DFT results

monoclinic iron thiogallate (FeGa2S4) (space group C2/m) / BEEF-vdW / calculated bandgap 0.84 eV
orthorhombic barium disulfide (BaS2) (space group Immm), (010) biaxial strain, ε = +2.4% / GAM / average volume per atom 32.6 Å³/atom; vs measured: unstrained BaS2 (C2/c): volume 29.04 Å³/atom (diffraction)
tetragonal Ir5Pt3 (space group P4/mmm) / vdW-DF3-opt2 / average volume per atom 14.7 Å³/atom
tetragonal ScCoFeGe2 (space group I-4m2), (001) biaxial strain, ε∥ = -2.25%, ε⊥ = 0 / MACE-MPA-0 (machine-learned potential) / frequency of the lowest Γ-point optical mode (negative values denote imaginary frequencies) 113.4 cm-1
W2CrFe (space group Fm-3m) / r2SCAN / density 14.46 g cm⁻³ / mean NN distance 2.608 angstrom / lattice constant a 6.022 angstrom / average W-site bond length (8 nearest neighbors) 2.608 angstrom
tetragonal BaMg2ZnGa (space group I4mm) / PET-MAD-S 1.6 (machine-learned potential) / heat of formation -0.28 eV/atom
Ca2SnSe2S (space group Imm2) / MACE-MPA-0 (machine-learned potential) / average volume per atom 26.4 Å³/atom
chalcopyrite copper indium sulfide, (100) biaxial strain, ε = -1% / PBEsol (remark: without LO-TO splitting) / maximum zone-center phonon frequency (no LO-TO splitting) 322 cm-1; vs measured: unstrained CuInS2 (I-42d): highest zone-centre phonon 328 cm⁻¹ (infrared spectroscopy)
orthorhombic Ba4HfSnO8 (space group Cmmm) / mBEEF (remark: doubtful: it includes the strain energy of another functional's geometry) / heat of formation -3.05 eV/atom
orthorhombic Sn3SiGe4 (space group Pmm2), pressure: 3 GPa / vdW-DF-cx / calculated bandgap 0.00 eV
orthorhombic TiMoCu2 (space group Imm2), in the unit cell of TiMoAl2 / WC / DOS within ~0.2 eV of EF 1.236 states/eV per atom / average vF 1.730 10⁵ m/s
orthorhombic Nb2Pd3 (space group Immm) / HSE06 / calculated bandgap 0.00 eV
trigonal GaAlN2 (space group P3m1) / r2SCAN / frequency of the lowest Γ-point optical mode (negative values denote imaginary frequencies) 193.9 cm-1 / κL perpendicular to c at 300 K 217.2 W/m-K
AuSb (space group P63/mmc) / r2SCAN / density 11.17 g cm⁻³ / mean NN distance 2.858 angstrom / lattice constant a 4.415 angstrom / lattice constant c 5.611 angstrom / average Sb-site bond length (6 nearest neighbors) 2.910 angstrom
VO (space group P4/nmm) / MACE-MPA-0 (machine-learned potential) (remark: doubtful: it relaxed to a cell whose proportions differ from the given one's by over 8%) / average volume per atom 11.0 Å³/atom; vs measured: VO (Fm-3m): volume 8.74 Å³/atom (diffraction)
cubic PtCu2Al (space group F-43m) / vdW-DF-C09 / heat of formation -0.48 eV/atom